{"formula": "rhombohedral Pb3GeO6", "sg": "R-3, rhombohedral", "xc": "DFT-PBEsol", "elastic modulus C13 [GPa]": 75.83, "elastic modulus C33 [GPa]": 219.2, "elastic modulus C44 [GPa]": 51.40, "Poisson's ratio (Hill)": 0.316, "longitudinal sound velocity vl (polycrystalline) [km s⁻¹]": 4.364, "polycrystalline shear wave velocity [km s⁻¹]": 2.263}
{"formula": "monoclinic BiSI", "sg": "P21/m, monoclinic", "case": "on the lattice of BiSBr", "xc": "r²SCAN+D3(BJ)", "lowest zone-center optical phonon frequency (negative if imaginary) [cm^-1]": 48.08}
{"formula": "rhombohedral ZnHOF", "sg": "R3m, rhombohedral", "case": "started as R3m", "xc": "RPA@r²SCAN", "E_form [eV per atom]": -1.80}
{"formula": "δ-AuSn", "case": "+0.5% uniaxial strain along [0001]", "xc": "rev-vdW-DF2", "atomic volume [Å3/atom]": 24.1, "experiment": "unstrained AuSn (P63/mmc): volume 22.35 Å³/atom (diffraction)"}
{"formula": "rhombohedral CaSc2ZrO6", "sg": "R3, rhombohedral", "case": "+1.2% shear strain between [11-20] and [0001]", "xc": "r²SCAN0", "theoretical electronic band gap [eV]": 7.26}
{"formula": "tetragonal AgBiF4", "sg": "P4/mmm, tetragonal", "xc": "PET-OMAD-S (machine-learned potential)", "atomic volume [Å3/atom]": 15.1}
{"formula": "trigonal CaLa2Te3", "sg": "P-3m1, trigonal", "case": "+3.6% shear strain between [0001] and [1-100]", "xc": "DFT-HSE06", "theoretical electronic band gap [eV]": 0.00}
{"formula": "monoclinic AlVO4", "sg": "P2/c, monoclinic", "xc": "TASK", "CBM effective mass [m₀]": 2.39}
{"formula": "tetragonal MgCeSn", "sg": "I4/mmm, tetragonal", "case": "+1% biaxial strain in the (100) plane", "xc": "PET-OMat-S (machine-learned potential)", "strain energy [meV atom⁻¹]": 1.516, "mean in-plane normal stress in the tension-positive convention [GPa]": 0.852}
{"formula": "hexagonal Hf2ZrVN4", "sg": "P-6m2, hexagonal", "xc": "r²SCAN+D3(BJ)-ATM+SOC", "E_form [eV per atom]": -1.63}
{"formula": "orthorhombic BaScAgSe3", "sg": "Cmcm, orthorhombic", "xc": "PET-MAD-S 1.6 (machine-learned potential)", "atomic volume [Å3/atom]": 25.5}
{"formula": "tetragonal IrO2", "sg": "P42/mnm, tetragonal", "case": "+1% uniaxial strain along [100]", "xc": "DFT-PBEsol", "N(E) within ~0.2 eV of EF [states/eV per atom]": 0.476, "ħω_p (directional average) [eV]": 3.938, "product of resistivity and electron mean free path, averaged over directions [10⁻¹⁶ Ω m²]": 11.87, "strain energy [meV atom⁻¹]": 0.327, "uniaxial stress σ (positive in tension) [GPa]": 1.004}
{"formula": "rhombohedral MgAl2SnO6", "sg": "R3, rhombohedral", "case": "+1.5% biaxial strain in the (0001) plane", "xc": "LDA (VWN)", "theoretical electronic band gap [eV]": 3.14}
{"formula": "CaAl2S4", "sg": "I422", "xc": "MACE-MPA-0+D3(BJ) (machine-learned potential)", "atomic volume [Å3/atom]": 21.1}
{"formula": "rhombohedral BaPt3", "sg": "R-3m, rhombohedral", "xc": "MACE-MPA-0 (machine-learned potential)", "lowest zone-center optical phonon frequency (negative if imaginary) [cm^-1]": 27.84}
{"formula": "BaSrZnP2", "sg": "Cmc21", "xc": "DFT-r2SCAN", "hole conductivity effective mass (directional harmonic mean) [m₀]": 0.377}
{"formula": "monoclinic MgHgZnSSe2", "sg": "Cc, monoclinic", "xc": "PET-OMat-S+D3(BJ) (machine-learned potential)", "E_form [eV per atom]": -0.72}
{"formula": "hexagonal Sc2PBi", "sg": "P63/mmc, hexagonal", "case": "at 0.5 GPa", "xc": "DFT-PBEsol", "N(E) within ~0.2 eV of EF [states/eV per atom]": 0.658}
{"formula": "tetragonal TiAuIn2", "sg": "P4/mmm, tetragonal", "case": "-3.6% uniaxial strain along [001], other dimensions held", "xc": "DFT-PBEsol", "theoretical electronic band gap [eV]": 0.00}
{"formula": "hexagonal Mn2Pb", "sg": "P63/mmc, hexagonal", "xc": "PBEsol+SOC", "N(E) within ~0.4 eV of EF [states/eV per atom]": 0.895, "maximum local spin moment [μ_B]": 3.132, "maximum absolute site-resolved orbital moment m_orb [μ_B]": 0.033}
{"formula": "tetragonal Ag3BiS4", "sg": "I-42m, tetragonal", "case": "on the lattice of Ag3BiSe4", "xc": "DFT-PBEsol", "lowest zone-center optical phonon frequency (negative if imaginary) [cm^-1]": 49.43}
{"formula": "tetragonal W5Mo", "sg": "P4/mmm, tetragonal", "xc": "DFT-HSE06", "lowest zone-center optical phonon frequency (negative if imaginary) [cm^-1]": 98.69}
{"formula": "rhombohedral Zn2Cd3S3Se2", "sg": "R3m, rhombohedral", "xc": "DFT-r2SCAN", "E_form [eV per atom]": -0.80}
{"formula": "trigonal CdHgMg4S6", "sg": "P3m1, trigonal", "xc": "DFT-PBEsol", "hole conductivity effective mass (directional harmonic mean) [m₀]": 0.435, "G_Hill [GPa]": 17.08, "Young's modulus E in the Hill approximation [GPa]": 46.68, "elastic modulus C11 [GPa]": 83.54, "elastic modulus C12 [GPa]": 50.52}